CaLaRhNi in Amm2; MACE-MPA-0 (machine-learned potential) (remark: without LO-TO splitting); highest phonon wavenumber at q = 0 (without LO–TO splitting): 186 1/cm
Sb2SO6 in C2/c, -2.25% biaxial strain in the (010) plane, other dimensions held; DFT-PBEsol (remark: without LO-TO splitting); highest phonon wavenumber at q = 0 (without LO–TO splitting): 1112 1/cm
rhombohedral intermetallic SrMgNiGa in R3m, No. 160; MACE-MPA-0 (machine-learned potential) (remark: without LO-TO splitting); highest phonon wavenumber at q = 0 (without LO–TO splitting): 226 1/cm
orthorhombic Nb3B4 (niobium boride) in Immm, No. 71; DFT (r2SCAN) (remark: without LO-TO splitting); highest phonon wavenumber at q = 0 (without LO–TO splitting): 747 1/cm
γ-TiAl in P4/mmm, -3% uniaxial strain along [001]; EAM (force field) (remark: without LO-TO splitting); highest phonon wavenumber at q = 0 (without LO–TO splitting): 432 1/cm
orthorhombic Ca2Mg2AsS2Cl in Imm2, No. 44; vdW-DF3-opt1 (remark: without LO-TO splitting); highest phonon wavenumber at q = 0 (without LO–TO splitting): 311 1/cm
monoclinic ZnPS3 in C2/m, No. 12; r2SCAN+D3(BJ) (remark: without LO-TO splitting); highest phonon wavenumber at q = 0 (without LO–TO splitting): 569 1/cm; vs expt.: highest zone-centre phonon = 577.8 cm⁻¹ (295 K, Raman)
hexagonal Ba2Zn2SiPb in P-6m2, No. 187, +1.5% shear strain between [1-100] and [11-20]; DFT-PBEsol (remark: without LO-TO splitting); highest phonon wavenumber at q = 0 (without LO–TO splitting): 225 1/cm
1T-SnSe2 in P-3m1, +3% uniaxial strain along [11-20]; PET-OMat-S+D3(BJ) (machine-learned potential) (remark: doubtful: it relaxed to a cell whose proportions differ from the given one's by over 8%; without LO-TO splitting); highest phonon wavenumber at q = 0 (without LO–TO splitting): 232 1/cm
rhombohedral MgGa2SiO6 in R3, No. 146; DFT (r2SCAN) (remark: without LO-TO splitting); highest phonon wavenumber at q = 0 (without LO–TO splitting): 742 1/cm
rhombohedral Ge3C in R-3m, No. 166; DFT-PBEsol (remark: without LO-TO splitting); highest phonon wavenumber at q = 0 (without LO–TO splitting): 899 1/cm
trigonal ordered Si0.5Ge0.5 in P3m1, No. 156, at 3 GPa; DFT (r2SCAN) (remark: without LO-TO splitting); highest phonon wavenumber at q = 0 (without LO–TO splitting): 429 1/cm; vs expt.: Si0.5Ge0.5 (diamond-type random alloy, Fd-3m): highest zone-centre phonon = 490 cm⁻¹ (film, 300 K, Raman scattering)
rhombohedral ScAgSe2 (scandium silver selenide) in R3m, No. 160, -1.5% uniaxial strain along [0001]; DFT-PBEsol (remark: without LO-TO splitting); highest phonon wavenumber at q = 0 (without LO–TO splitting): 277 1/cm
tetragonal EuAg2Si2 (europium silver silicide) in I4/mmm, No. 139; hybrid DFT (HSE06) (remark: without LO-TO splitting); highest phonon wavenumber at q = 0 (without LO–TO splitting): 437 1/cm
trigonal intermetallic NiCu2 in P-3m1, No. 164, +2.25% uniaxial strain along [11-20], other dimensions held; DFT-PBEsol (remark: without LO-TO splitting); highest phonon wavenumber at q = 0 (without LO–TO splitting): 258 1/cm
rhombohedral ordered Ga0.75Al0.25N in R3m, No. 160, -0.8% uniaxial strain along [11-20]; PET-OMat-S (machine-learned potential) (remark: without LO-TO splitting); highest phonon wavenumber at q = 0 (without LO–TO splitting): 755 1/cm
rhombohedral intermetallic BaInPdCd in R3m, No. 160; HSEsol (remark: without LO-TO splitting); highest phonon wavenumber at q = 0 (without LO–TO splitting): 157 1/cm
Ba2CuNiO4 in C2/m, -3% biaxial strain in the (001) plane, other dimensions held; DFT (r2SCAN) (remark: without LO-TO splitting); highest phonon wavenumber at q = 0 (without LO–TO splitting): 595 1/cm
anatase TiO2; PET-OMAD-S (machine-learned potential) (remark: without LO-TO splitting); highest phonon wavenumber at q = 0 (without LO–TO splitting): 613 1/cm; vs expt.: highest zone-centre phonon = 639 cm⁻¹ (anatase, powder, Raman)
rhombohedral TiSi4C5 in R3m, No. 160; DFT (r2SCAN) (remark: without LO-TO splitting); highest phonon wavenumber at q = 0 (without LO–TO splitting): 903 1/cm
tetragonal Ag2ZnSnS4 (silver zinc tin sulfide) in I-42m, No. 121, +1% biaxial strain in the (110) plane, other dimensions held; DFT-PBEsol (remark: without LO-TO splitting); highest phonon wavenumber at q = 0 (without LO–TO splitting): 322 1/cm
arsenopyrite-type IrN2, -2.4% biaxial strain in the (010) plane; CHGNet 0.3.0 (machine-learned potential) (remark: doubtful; without LO-TO splitting); highest phonon wavenumber at q = 0 (without LO–TO splitting): 839 1/cm
orthorhombic ordered Sc0.75In0.25N in Pmmm, No. 47; DFT-PBEsol (remark: without LO-TO splitting); highest phonon wavenumber at q = 0 (without LO–TO splitting): 595 1/cm
tetragonal Ca2ZnO2ClBr in I4mm, No. 107; DFT-PBEsol (remark: without LO-TO splitting); highest phonon wavenumber at q = 0 (without LO–TO splitting): 591 1/cm